Computed values

| formula | symmetry | case | theory | result | expt. |
|---|---|---|---|---|---|
| Tl3Ga5O12 | P21 | - | r2SCAN meta-GGA | bulk modulus B<sub>0</sub> 105 GPa | - |
| orthorhombic Ag<sub>2</sub>Te | P2<sub>1</sub>2<sub>1</sub>2<sub>1</sub>, #19 | - | r2SCAN+rVV10 | mean atomic volume 22.5 Å3/atom | Ag2Te (P21/c): volume = 22.56 Å³/atom (297 K, diffraction) |
| trigonal ReNi<sub>3</sub>Te<sub>8</sub> | P-3m1, #164 | (0001) surface plane | r2SCAN meta-GGA | γ<sub>surf</sub> 0.12 J/m² | - |
| monoclinic FeK<sub>6</sub>Sb<sub>5</sub>S<sub>12</sub> | C2, #5 | - | r2SCAN+rVV10 | D<sub>calc</sub> 3.15 g/cm3; E<sub>hull</sub> (compound itself excluded from the hull) 36 meV atom⁻¹; cohesive energy (E<sub>coh</sub>) 3.42 eV atom⁻¹ | - |
| rhombohedral Y<sub>2</sub>LaS<sub>4</sub> | R-3m, #166 | - | r2SCAN+rVV10 | E<sub>f</sub> -2.31 eV atom⁻¹ | - |
| orthorhombic Au<sub>3</sub>BaCs | Cmcm, #63 | (0 1 0) surface plane | GGA-PBEsol | work function 1.23 eV | - |
| tetragonal ZnRu<sub>2</sub>LaP | P4/nmm, #129 | (1 0 1) surface plane | r2SCAN meta-GGA | γ<sub>surf</sub> 1.59 J/m² | - |
| Ti7Sn8SbF48 | P4/mmm | - | r2SCAN meta-GGA | D<sub>calc</sub> 3.06 g/cm3; E<sub>hull</sub> (compound itself excluded from the hull) 68 meV atom⁻¹; cohesive energy (E<sub>coh</sub>) 4.68 eV atom⁻¹ | - |
| tetragonal BiLaSr<sub>4</sub>Te<sub>4</sub> | I4/m, #87 | - | r2SCAN+rVV10 | E<sub>f</sub> -1.85 eV atom⁻¹ | - |
| hexagonal SnFe<sub>4</sub>Sb | P-62m, #189 | - | r2SCAN meta-GGA | mean atomic volume 18.5 Å3/atom | - |
| orthorhombic HfSr<sub>2</sub>Se<sub>4</sub> | Pbam, #55 | (1 1 1) surface plane | r2SCAN+rVV10 | γ<sub>surf</sub> 0.62 J/m² | - |
| monoclinic Au<sub>3</sub>Be<sub>2</sub>AgO<sub>8</sub> | P2<sub>1</sub>/m, #11 | - | r2SCAN+rVV10 | magnetization M 0.00 μB/atom | - |
| C14 Laves phase Cr<sub>2</sub>Ti | - | spin-restricted | r2SCAN meta-GGA | mean atomic volume 13.2 Å3/atom | Cr2Ti (P63/mmc): volume = 14.05 Å³/atom (diffraction) |
| CuInMo3I8 | P-1 | - | HSE06 hybrid DFT | calculated smallest direct band-gap energy E<sub>g</sub>,dir 2.01 eV | - |
| monoclinic Cr<sub>3</sub>Te<sub>4</sub> | C2/m, #12 | double counting: fixed, kelvin: 600 | r2SCAN+DMFT at 600 K with a fixed double counting | smaller of the magnetic-ion shares of the valence and conduction band edge states in DMFT, taken as 0 when no gap exists or a wide band sets it 0.00 % | - |
| calcite-type VBO3 | R-3c | - | r2SCAN+U | E<sub>f</sub> -2.64 eV atom⁻¹ | - |
| orthorhombic Zn<sub>3</sub>Pd<sub>4</sub>Ca<sub>2</sub> | Cmce, #64 | - | r2SCAN meta-GGA | elastic shear modulus 32 GPa; Young's modulus E 88 GPa | - |
| Ba3NiScSiO4 | P4/nmm | - | r2SCAN+rVV10 | mean atomic volume 18.3 Å3/atom | - |
| tetragonal VPtKS<sub>4</sub> | P4<sub>2</sub>/mnm, #136 | - | r2SCAN+rVV10 | D<sub>calc</sub> 3.86 g/cm3; E<sub>hull</sub> (compound itself excluded from the hull) 25 meV atom⁻¹; cohesive energy (E<sub>coh</sub>) 4.45 eV atom⁻¹ | - |
| hexagonal TaTi<sub>2</sub>C<sub>2</sub>N | P6<sub>3</sub>/mmc, #194 | - | r2SCAN meta-GGA | E<sub>f</sub> -1.24 eV atom⁻¹ | - |
| Sn2SeS3 | R-3m | interstitial Ag | r2SCAN+rVV10 | change in cell volume induced by one extra silver atom 8.1 Å^3; Δμ<sub>tot</sub> of the cell upon incorporation of a single Ag atom 0.00 Bohr magnetons | - |
| tetragonal Ti<sub>4</sub>Sr<sub>4</sub>CN<sub>7</sub> | P-42m, #111 | - | r2SCAN meta-GGA | elastic shear modulus 47 GPa; Young's modulus E 125 GPa | - |
| orthorhombic AlSc<sub>3</sub>Ca<sub>3</sub>Si<sub>2</sub> | Fmmm, #69 | (0 0 1) surface plane | r2SCAN meta-GGA | work function 2.28 eV | - |
| monoclinic Zn<sub>4</sub>Er<sub>3</sub>Si<sub>4</sub> | C2/m, #12 | - | r2SCAN meta-GGA | elastic shear modulus 57 GPa; Young's modulus E 139 GPa | - |